Simulation summary

formula  symmetry  case  functional  remark  result  measured
hexagonal H  P6_3/mmc, no. 194  under 1 GPa  r2SCAN+D3(BJ)  doubtful: two programs disagree under rVV10  atomic volume 8.7 Å^3/atom  -
orthorhombic ScZr2AgCu2Al3  Amm2, no. 38  -  r2SCAN  -  ΔHf -0.42 eV/atom  -
zinc-blende CdTe  F-43m  +0.5% uniaxial strain along [111]  DD-RSH-CAM  -  calculated electronic band gap 1.54 eV  unstrained CdTe (F-43m): band gap = 1.5 eV (bulk)
tetragonal In2AlBSb4  P-42m, no. 111  -  HSE06  doubtful  calculated electronic band gap 0.22 eV  -
tetragonal Cs5AgCl4  I4/mmm, no. 139  -  GW (G₀W₀@r2SCAN)  -  calculated minimum direct energy gap 3.452 eV  -
tetragonal CoAlGe  P4/nmm, no. 129  (110) plane strained biaxially by +1%  HSE06  -  calculated electronic band gap 0.00 eV  -
trigonal In4N2PAs  P3m1, no. 156  -  SCAN  -  N(E) within ~0.2 eV of EF 0.090 states/eV per atom  -
tetragonal Mg4ScAg  P4/mmm, no. 123  -  AM05  -  atomic volume 21.0 Å^3/atom  -
rhombohedral InNiF6  R-3, no. 148  -  PET-OMat-S (machine-learned potential)  -  bulk modulus B 34 GPa  -
cubic Pd2AgZn  Fm-3m, no. 225  -  HISS  -  N(E) within ~0.2 eV of EF 0.130 states/eV per atom  -
tetragonal Ag5AuIn2  I4/mmm, no. 139  -  optB88-vdW  -  calculated electronic band gap 0.00 eV  -
Ag2CuIn  P4/mmm  -  PBEsol  -  N(E) within ~0.2 eV of EF 0.288 states/eV per atom; average Fermi velocity 11.51 10⁵ m/s; GH 26.43 GPa; VRH-averaged elastic modulus E 73.49 GPa; elastic constant C11 130.2 GPa; elastic constant C12 120.3 GPa  -
tetragonal NiCu2Al  P4/mmm, no. 123  -  r2SCAN  -  N(E) within ~0.2 eV of EF 0.434 states/eV per atom; average Fermi velocity 5.742 10⁵ m/s; Drude ħω_p (rms average over x, y and z) 6.586 eV; intraband plasma frequency ωp (E ∥ ab) 7.044 eV; Drude plasma energy ħω_p along the c axis 5.559 eV; direction-averaged ρλ 7.716 10⁻¹⁶ Ω m²  -
cubic Sr6GeO8  Fm-3m, no. 225  -  rigid-ion Morse (force field)  -  lowest optical phonon frequency at Γ (imaginary shown as negative) 79.61 cm⁻¹  -
TiMo2SiC4  P3m1  -  BLYP  doubtful: it includes the strain energy of another functional's geometry  ΔHf -0.03 eV/atom  -
rhombohedral ZnSe  R3m, no. 160  (0001) plane strained biaxially by +2%  PET-OMat-S (machine-learned potential)  -  atomic volume 24.3 Å^3/atom  unstrained ZnSe (F-43m): volume = 22.55 Å³/atom (diffraction)
MgTiCuPt  F-43m  -  r2SCAN  -  room-temperature resistivity 39.0 micro-ohm cm  -
AgAlSnTe2S2  C2  -  PBEsol  -  electron effective mass m* 0.27 m_e  -
tetragonal MoMnFeAl  P4mm, no. 99  -  HSEsol  -  elastic constant C13 129.5 GPa; elastic constant C33 447.4 GPa; elastic constant C44 151.7 GPa; Poisson's ratio νH in the Hill approximation 0.231; isotropic aggregate VP 7.626 km s⁻¹; aggregate shear-wave velocity VS 4.509 km s⁻¹  -
FeGe2  I4/mcm  at 3 GPa  rMGGAC  -  N(E) within ~0.2 eV of EF 0.371 states/eV per atom; spin polarization near the Fermi level -9.92 %; maximum site-projected spin moment 2.028 Bohr magnetons  FeGe2 (I4/mcm) at ambient pressure: ordered moment = 1 μB (for Fe, 4.2 K, approximate)
hexagonal YRh2Zn3  P6/mmm, no. 191  -  SevenNet-l3i5 (machine-learned potential)  -  GH 34.29 GPa; VRH-averaged elastic modulus E 94.30 GPa; elastic constant C11 138.7 GPa; elastic constant C12 101.4 GPa; elastic constant C13 111.5 GPa; elastic constant C33 259.8 GPa  -
rhombohedral RbInO2  R3m, no. 160  -  PBEsol on HSE06 bands with spin–orbit coupling  -  300 K electron mobility averaged over x, y and z 149.8 cm2/V·s; μe,ab (300 K) 164.1 cm2/V·s; electron mobility (∥ c, 300 K) 121.3 cm2/V·s  -
orthorhombic ordered NaSn0.5Ge0.5Te2  Fmm2, no. 42  -  HSE06  -  calculated electronic band gap 0.90 eV  -
rhombohedral Mo2NiAl3  R-3m, no. 166  -  HSE06  -  N(E) within ~0.2 eV of EF 0.317 states/eV per atom; GH 135.1 GPa; VRH-averaged elastic modulus E 328.3 GPa; elastic constant C11 358.1 GPa; elastic constant C12 91.32 GPa; elastic constant C13 99.03 GPa  -